Computed values

Q: What does PET-OMat-S (machine-learned potential) give for Al2GaTe2S2 [Pm]?
A: The heat of formation is -0.49 eV atom⁻¹.

Q: What does PBE give for a neutral Sc vacancy (site 2 of 2) in Y3Sc2AlN6 [P3m1] (36-atom cell, from the pure elements)?
A: The defect formation energy is 9.31 eV.

Task: estimate the HSE06+D3(BJ) result for a sheet of InS [P-6m2] (4 layers).
Answer: theoretical smallest direct gap 1.910 eV
In experiments on bulk InS (orthorhombic, Pnnm), the smallest direct gap is 2.58 eV (single crystal, 10 K, optical absorption).

Q: What does vdW-DF-cx give for the (11-20) surface of CdHgAsI [R3m] (6.7 Å film)?
A: The electron affinity χ is 3.36 eV.

Q: What does PBEsol give for the (001) FeAs4 surface [C2/c] (8.9 Å film) (remark: doubtful)?
A: The average nearest-neighbor distance ⟨d_NN⟩ is 2.296 Å, the z_max − z_min of the slab's atomic positions is 6.868 Å and the minimum distance between any two atoms is 2.214 Å.

Task: estimate the PBEsol result for B2 NiMn [Pm-3m].
Answer: a 2.869 Å, theoretical density 7.993 g/cm³, average nearest-neighbor distance ⟨d_NN⟩ 2.484 Å and Mn–neighbour distance averaged over the 8 closest atoms 2.484 Å
In experiments on it, a = 2.97 Å (β, cubic, powder, precipitate isolated from aged Fe-Ni-Mn martensite, X-ray diffraction).

Q: What does MACE-MPA-0+D3(BJ) (machine-learned potential) give for a nanosheet of ordered Ge0.5Si0.5CrTe3 [R3] (2 layers)?
A: The cleaving energy is 0.47 J m-2.

Task: estimate the MACE-MPA-0 (machine-learned potential) result for CoB [Pnma].
Answer: heat of formation -0.36 eV atom⁻¹

Task: estimate the PBEsol result for In2GaAlAs4 [Pmm2].
Answer: V/N 25.4 Å3/atom

Task: estimate the r²SCAN result for In substituting for Pt in C15 CaPt2 [Fd-3m] (1 in 16).
Answer: substitutional energy 0.46 eV

Task: estimate the LDA result for a (001)-cut slab of NiSi (about 9 Å thick, with Ir for the outermost Ni).
Answer: electronic density of states near the Fermi level (within about 0.2 eV) 0.428 states/eV per atom

Q: What does SevenNet-0 (machine-learned potential) give for C incorporated on the N sublattice (next to 4 Sc and 2 Y) in Y2Sc3N5 [Immm] (1 in 15)?
A: The substitutional energy is 3.18 eV.

Q: What does PET-OMat-S (machine-learned potential) give for a neutral interstitial N atom in FeNiB2 [C2/m] (24-atom cell, from the pure elements)?
A: The defect formation energy is 3.86 eV.

Task: estimate the r²SCAN result for K4IBr2Cl [I4/mmm].
Answer: heat of formation -1.97 eV atom⁻¹

Q: What does vdW-DF2 give for AlBP2 [Cm]?
A: The V/N is 17.0 Å3/atom.

Task: estimate the MACE-MPA-0 (machine-learned potential) result for Fe2CoAl [P4/mmm] (remark: doubtful: it relaxed to a cell whose proportions differ from the given one's by over 8%).
Answer: bulk elastic modulus 149 GPa

Task: estimate the PBE result for a neutral vacancy on the Ir sublattice in IrCu2 [P-3m1] (under -1.5% of biaxial strain in the (0001) plane ({111} on the underlying cubic axes), 27-atom cell).
Answer: electronic density of states near the Fermi level (within about 0.4 eV) 0.651 states/eV per atom

Q: What does PBE give for Ru substituting for Co in Be2MnCo [Fm-3m] (1 in 8) (remark: doubtful: it includes the strain energy of another functional's geometry)?
A: The substitutional energy is 0.30 eV.

Q: What does PBEsol give for the (110) B2 AuMg surface (18.4 Å film)?
A: The electronic density of states near the Fermi level (within about 0.2 eV) is 0.324 states/eV per atom.

Q: What does HSE06@PBE give for ordered GaTe0.5Se0.5 [R3m]?
A: The theoretical band-gap energy is 1.02 eV.
When GaTe0.5Se0.5 (alloy, monoclinic, C2/m) is measured, the band gap is 1.8 eV (nanostructure, photoluminescence).

Task: estimate the PBEsol result for the (100) TiMo surface [Cmmm] (9.4 Å film).
Answer: theoretical band-gap energy 0.00 eV

Task: estimate the optB86b-vdW result for the (110) CoCuAl surface [F-43m] (3.9 Å film).
Answer: work function 4.49 eV

Q: What does PBEsol give for the (100) surface plane of VO2(R) (6.9 Å film) (remark: doubtful)?
A: The average nearest-neighbor distance ⟨d_NN⟩ is 1.812 Å, the z_max − z_min of the slab's atomic positions is 6.541 Å and the minimum distance between any two atoms is 1.763 Å.

Q: What does PBEsol give for the (110) fluorite-type CoSi2 surface (9.4 Å film)?
A: The electronic density of states near the Fermi level (within about 0.2 eV) is 0.558 states/eV per atom.

Q: What does HSE06 give for pyrite-type PtP2 [Pa-3]?
A: The theoretical band-gap energy is 1.81 eV.

Q: What does LDA give for the (11-20) hexagonal-diamond Ge surface (6.0 Å film, hydrogen-capped)?
A: The ionization energy is 5.02 eV.

Task: estimate the revPBE result for Mg2Cd3ZnO6 [C2/m].
Answer: average electron effective mass 0.17 m_e

Task: estimate the PBEsol result for the (100) TiMo5 surface [P2/m] (8.2 Å film).
Answer: electronic density of states near the Fermi level (within about 0.2 eV) 0.955 states/eV per atom

Q: What does HSE06@PBE give for the (010) surface of SnGe2N4 [P21/m] (8.0 Å film)?
A: The theoretical band-gap energy is 1.26 eV.

Q: What does LDA give for the (10-10) surface of wurtzite AlP [P63mc] (10.0 Å film)?
A: The theoretical smallest direct gap is 1.834 eV.
When bulk AlP (F-43m) is measured, the smallest direct gap is 3.6 eV (298 K).

Q: What does LDA give for V6Ni16Si7 [Fm-3m]?
A: The electronic density of states near the Fermi level (within about 0.4 eV) is 0.973 states/eV per atom, the spin polarisation near the Fermi level is 16.32 % and the largest atomic spin magnetic moment is 0.787 μ_B.

Q: What does PBE0@PBE give for Bi substituting for Se in a sheet of Al2TeSe (1 in 9)?
A: The theoretical energy gap between occupied and unoccupied states is 1.403 eV, the total spin moment m_s of the cell is 1 μ_B and the largest atomic spin magnetic moment is 0.173 μ_B.